First-principles data

Hf₃NZr (#6); the RPA on formation and cohesion (on r2SCAN's orbitals); RPA cohesive energy: 6.71 eV per atom
BLi₂NaO₈P₂ (#2); the RPA on formation and cohesion (on r2SCAN's orbitals); RPA cohesive energy: 5.10 eV per atom; formation energy from exact exchange plus RPA correlation (EXX+RPA): -2.54 eV per atom
As₂CaNi₄ (#136); the RPA on formation and cohesion (on r2SCAN's orbitals); RPA cohesive energy: 3.96 eV per atom
CaMgTe₂ (#166); the RPA on formation and cohesion (on r2SCAN's orbitals); RPA cohesive energy: 3.29 eV per atom; formation energy from exact exchange plus RPA correlation (EXX+RPA): -1.45 eV per atom
brownmillerite In₂O₅Sr₂ (#46); the RPA on formation and cohesion (on r2SCAN's orbitals); RPA cohesive energy: 4.64 eV per atom
fcc Hg; the RPA on formation and cohesion (on r2SCAN's orbitals); RPA cohesive energy: 0.39 eV per atom; formation energy from exact exchange plus RPA correlation (EXX+RPA): 0.00 eV per atom; vs measured: Hg (solid, R-3m): cohesive energy = 68 kJ/mol
CaF₄Mg (#15); the RPA on formation and cohesion (on r2SCAN's orbitals); RPA cohesive energy: 4.94 eV per atom; formation energy from exact exchange plus RPA correlation (EXX+RPA): -3.97 eV per atom
periclase (MgO); the RPA on formation and cohesion (on r2SCAN's orbitals); RPA cohesive energy: 4.98 eV per atom; formation energy from exact exchange plus RPA correlation (EXX+RPA): -3.07 eV per atom; vs measured: cohesive energy = 1000 kJ/mol, formation enthalpy = -603 kJ/mol (from combustion enthalpy of the element)
Hf₃O₈Si (#215); the RPA on formation and cohesion (on r2SCAN's orbitals); RPA cohesive energy: 7.15 eV per atom; formation energy from exact exchange plus RPA correlation (EXX+RPA): -3.55 eV per atom
MgS (F-43m); the RPA on formation and cohesion (on r2SCAN's orbitals); RPA cohesive energy: 3.77 eV per atom; formation energy from exact exchange plus RPA correlation (EXX+RPA): -1.718 eV per atom; vs measured: MgS (Fm-3m): cohesive energy = 4.04 eV per atom (with the zero-point energy taken out), formation enthalpy = -346 kJ/mol (298.15 K)
GePdTi (#62); the RPA on formation and cohesion (on r2SCAN's orbitals); RPA cohesive energy: 4.76 eV per atom
RhPt3 (I4/mmm); the RPA on formation and cohesion (on r2SCAN's orbitals); RPA cohesive energy: 5.61 eV per atom; formation energy from exact exchange plus RPA correlation (EXX+RPA): -0.014 eV per atom